When ZrSF2 in P4/mmm is calculated with DFT-r2SCAN, the ρ is 3.150 g/cm3, the unit-cell edge length a is 4.173 Å and the c lattice constant is 4.883 Å.
We ran DFT-PBEsol on wurtzite HgTe (biaxially strained by +1.5% in the (11-20) plane) and found that its lowest zone-center optical phonon frequency (negative if imaginary) is 19.07 cm-1.
When Zr2Ta3N5 in I4/mmm, No. 139 is calculated with PET-OMat-S (machine-learned potential), the lowest zone-center optical phonon frequency (negative if imaginary) is -153.2 cm-1.
We ran DFT-r2SCAN on ordered Al0.5In0.5N in P-4m2, No. 115 and found that its calculated lowest direct bandgap is 1.435 eV. In the lab, Al0.5In0.5N (alloy, wurtzite, P63mc) shows an optical gap of 2.56 eV (film, sputtered on sapphire, degenerate n-type 10^20-10^21 cm-3, Burstein-Moss shifted).
We ran DFT-PBE on Ti3V3Sn5 in P63/mmc and found that its total magnetic moment per atom is 0.0 Bohr magnetons per atom.
We ran DFT-PBEsol on InGa2P3 in Imm2, No. 44 (remark: doubtful) and found that its static dielectric constant ε_0 is 13.
We ran DFT-PBEsol on SnC2O6 in C2, No. 5 and found that its conduction-band effective mass is 0.67 mₑ.
When LiScZr2 in Pmm2, No. 25 (P = 6 GPa) is calculated with RPBE, the mean density of states in a window of roughly ±0.2 eV centred on E_F is 1.104 states/eV per atom.
We ran DFT (LDA) on cubic Li3Sb and found that its volume per atom is 16 Å³/atom. Measurements on Li3Sb (Fm-3m) find a volume of 17.64 Å³/atom (diffraction).
We ran DFT-PBEsol on ordered TaSi0.5Ge0.5 in Pmm2, No. 25 and found that its lowest zone-center optical phonon frequency (negative if imaginary) is 124.4 cm-1.
When ordered Ge0.25Sn0.75O in Pmm2, No. 25 (P = 4.5 GPa) is calculated with PBE+D3(BJ), the volume per atom is 15 Å³/atom.
We ran DFT-PBEsol on ordered Hf0.25Zr0.5Ti0.25O2 in I-4, No. 82 and found that its unit-cell edge length a is 5.014 Å, its c lattice constant is 10.36 Å, its ρ is 6.842 g/cm3, its mean nearest-neighbour distance is 1.977 Å, its d_min(Hf–first shell) is 2.044 Å and its longest Hf–neighbour distance in the first coordination sphere is 2.044 Å.